Q: What does DFT-LDA give for Pb5SSe3Te in I4mm (-0.75% uniaxial strain along [001]) (remark: doubtful: the gap is so narrow that the bands may be crossed or inverted)?
A: The calculated energy band gap is 0.10 eV.

Q: What does r2SCAN meta-GGA give for Cs₂AuInH₆ in Cm?
A: The enthalpy of formation is -0.20 eV atom⁻¹.

Task: estimate the r2SCAN meta-GGA result for In₅Ga₂P₃Sb₄ in R3m (remark: metallic, and in good metals electrons carry most of the heat; the lattice part leaves out scattering by electrons, so may be too high).
Answer: lowest zone-centre optic mode frequency (negative when imaginary) 23.53 1/cm, mean κ_lat (T = 300 K) 5.513 W/mK, c-axis κ_lat at 300 K 4.698 W/mK and isotopically pure lattice thermal conductivity κ_pure at 300 K, averaged over x, y and z 5.533 W/mK

Q: What does DFT (PBEsol) give for MgBi₂HfO₆ in R3 (shear strain of +4.5% between the [11-20] and [0001] directions)?
A: The lowest zone-centre optic mode frequency (negative when imaginary) is 71.70 1/cm.

Task: estimate the PET-OMAD-S (machine-learned potential) result for Sc₂NbB₆ in P6/mmm.
Answer: enthalpy of formation -0.95 eV atom⁻¹

Q: What does MVS give for Nb8Ag in I4/mmm (+1% biaxial strain in the (001) plane)?
A: The average DOS within approximately ±0.2 eV of the Fermi level is 0.942 states/eV per atom.

Task: estimate the optB88-vdW result for ordered Ba₀.₈Ca₀.₂Se in R-3m.
Answer: C13 28.17 GPa, C33 64.79 GPa, C44 32.68 GPa, Poisson's ratio ν_H in the Hill approximation 0.247, longitudinal sound speed in the polycrystalline material 3.927 km s⁻¹ and transverse wave speed c_T in a polycrystalline solid 2.276 km s⁻¹

Task: estimate the HSE06 hybrid DFT result for Mg₅ZnTe₆ in P-31m (+2% uniaxial deformation along [0001]).
Answer: calculated smallest valence-to-conduction band gap at the same k-point 0.601 eV, E_strain 2.738 meV/atom and uniaxial normal stress (compression negative) 1.708 GPa

Q: What does PBEsol on HSE06 bands+SOC give for trigonal selenium (ε_biax = -1% in the (0001) plane)?
A: The directionally averaged electron mobility at 300 K is 355.3 cm²/Vs, the mean μ_e in the strained plane at 300 K is 236.9 cm²/Vs and the electron mobility perpendicular to the strained plane at 300 K is 592.3 cm²/Vs.
Measurements on unstrained Se (P3121) find an electron mobility of 2 cm²/(V s) (293 K).

Task: estimate the DD-r²SCANH result for YBiO₂F₂ in P-4m2.
Answer: calculated smallest valence-to-conduction band gap at the same k-point 5.164 eV and median ħω of optical transitions 9.294 eV

Q: What does PBEsol+DMFT give for ZrMoC₂ in P6₃/mmc?
A: The calculated energy band gap is 0.00 eV.

Q: What does r²SCAN+D3(BJ) give for bismuth selenochloride in Pmmn?
A: The theoretical density is 6.007 g/cm3, the average nearest-neighbor distance is 2.818 Å, the lattice constant a is 4.131 Å, the unit-cell edge length b is 5.769 Å, the length of lattice vector c is 7.503 Å and the mean bond length between the Bi site and its 6 nearest neighbours is 2.871 Å.

Task: estimate the MS1 result for BaCa4Bi2O2 in Pmm2.
Answer: volume per atom 26.9 Å^3/atom

Task: estimate the PET-MAD-S 1.6 (machine-learned potential) result for Ta2Nb2C3 in R3m (remark: without LO-TO splitting).
Answer: highest phonon wavenumber at q = 0 (without LO–TO splitting) 659 1/cm

Task: estimate the SevenNet-0 (machine-learned potential) result for Ca₂SnF₈ in C2/m (remark: without LO-TO splitting).
Answer: highest phonon wavenumber at q = 0 (without LO–TO splitting) 577 1/cm

Task: estimate the DFT (PBEsol) result for Ag₄C₂S₃O₃ in Pm.
Answer: max. Γ phonon freq. (computed cell) 1582 1/cm

Task: estimate the MS1 result for alpha-Ti in P63/mmc (+1.5% biaxial strain in the (10-10) plane).
Answer: volume per atom 17.6 Å^3/atom
Experimentally, unstrained Ti (P63/mmc) has a volume of 17.66 Å³/atom (diffraction).

Task: estimate the DFT (PBEsol) result for CdZn₃SeTe₃ in Amm2 (remark: without LO-TO splitting).
Answer: highest phonon wavenumber at q = 0 (without LO–TO splitting) 196 1/cm

Q: What does DFT (PBEsol) give for Ti4NiPt3Ge4 in P-43m?
A: The electron band mass is 1.23 m₀.

Q: What does r2SCAN meta-GGA give for Hf₂Pb in I4/mcm?
A: The lattice constant a is 6.923 Å, the length of lattice vector c is 5.760 Å, the theoretical density is 13.57 g/cm3, the average nearest-neighbor distance is 2.889 Å and the mean interatomic distance between lead and its 10 nearest neighbouring atoms is 2.985 Å.

Task: estimate the DFT (PBEsol) result for Cs₂RbInF₄ in P2/m.
Answer: Hill-averaged shear modulus G_H 10.55 GPa, aggregate Young's modulus Y (VRH) 28.28 GPa, Poisson's ratio ν_H in the Hill approximation 0.341, longitudinal sound speed in the polycrystalline material 3.030 km s⁻¹ and transverse wave speed c_T in a polycrystalline solid 1.490 km s⁻¹

Q: What does HSE06 hybrid DFT give for B2 rhodium aluminide in Pm-3m (ε_biax = -1% in the (111) plane)?
A: The calculated energy band gap is 0.00 eV.

Task: estimate the DFT-LDA result for BaCaOSe in P6₃mc.
Answer: lowest zone-centre optic mode frequency (negative when imaginary) 50.44 1/cm

Q: What does PET-OMat-S (machine-learned potential) give for SiGe in P63mc?
A: The volume per atom is 22.0 Å^3/atom.